{"compound": "hexagonal Li1 Sn1 Yb1", "space_group": "P-6m2", "system": "on the lattice of LiYbPb", "method": "PBEsol", "N(E) within ~0.2 eV of EF [states/eV per atom]": 0.419}
{"compound": "rhombohedral Nb5 W2", "space_group": "R-3m", "method": "r2SCAN", "B0 [GPa]": 208}
{"compound": "CoPSe", "space_group": "P21/c", "system": "at 3 GPa", "method": "r2SCAN", "volume per atom [Å³ per atom]": 14.6}
{"compound": "tetragonal As1 Nd1 P1 Ru2", "space_group": "I4mm", "method": "PET-OMat-S (machine-learned potential)", "C44 [GPa]": 50.87, "Poisson's ratio (Voigt–Reuss–Hill average)": 0.259, "longitudinal wave velocity of the polycrystalline aggregate [km/s]": 4.750, "polycrystalline shear wave velocity [km/s]": 2.709, "Debye temperature (elastic) [K]": 344.5}
{"compound": "rhombohedral ordered YTe0.5S0.5", "space_group": "R3m", "method": "PBEsol", "formation enthalpy [eV per atom]": -1.82}
{"compound": "tetragonal Ag1 F4 Li3 Sr4 Te4", "space_group": "I-42m", "system": "-3% uniaxial strain along [110]", "method": "MACE-MPA-0 (machine-learned potential)", "elastic strain energy [meV per atom]": 4.629, "σ_uniaxial (tensile > 0) [GPa]": -2.183}
{"compound": "cubic ordered Sr0.75Ca0.25Se", "space_group": "Pm-3m", "system": "+3.38% shear strain between [110] and [001]", "method": "GW (G0W0 from PBE)", "calculated minimum direct band gap [eV]": 3.354}
{"compound": "SnPbMg2Se2Te2", "space_group": "P3m1", "system": "-2% biaxial strain in the (0001) plane", "method": "WC", "remark": "doubtful", "me* [m₀]": 0.39}
{"compound": "CsMg2Cd2As3", "space_group": "P4mm", "method": "PET-MAD-S 1.6+D3(BJ) (machine-learned potential)", "formation enthalpy [eV per atom]": -0.60}
{"compound": "rhombohedral Be2 Mg2 Pb1 Te5", "space_group": "R3m", "method": "r2SCAN", "me* [m₀]": 0.84}
{"compound": "ScTe", "space_group": "P63/mmc", "system": "-1% biaxial strain in the (0001) plane", "method": "PBEsol", "volume per atom [Å³ per atom]": 24.2, "observed": "unstrained ScTe (P63/mmc): volume 24.71 Å³/atom (293 K, diffraction)"}
{"compound": "monoclinic Bi2 Sb2 Sc2 Se9", "space_group": "Cm", "method": "r²SCAN+D3(BJ)", "average Se-site bond length (first coordination sphere) [angstrom]": 2.867}